According to PBE+D3(BJ), MoSeTe (P-3m1) (+3% biaxial strain in the (0001) plane) (remark: without LO-TO splitting) has a top zone-centre optical mode of 314 cm⁻¹. According to HSE06@PBE, SrHfO3 (Cmcm) has a calculated E_g^dir of 5.808 eV. In experiments on SrHfO3 (Pnma), the band gap is 6.1 eV (film, spectroscopic ellipsometry).